- tetragonal Al4InN5 (I-4): HSE calculated least direct gap 4.15 eV [experiment: Al0.8In0.2N (alloy, P63mc): band gap = 4.24 eV (film, along c, 300 K, spectroscopic ellipsometry)]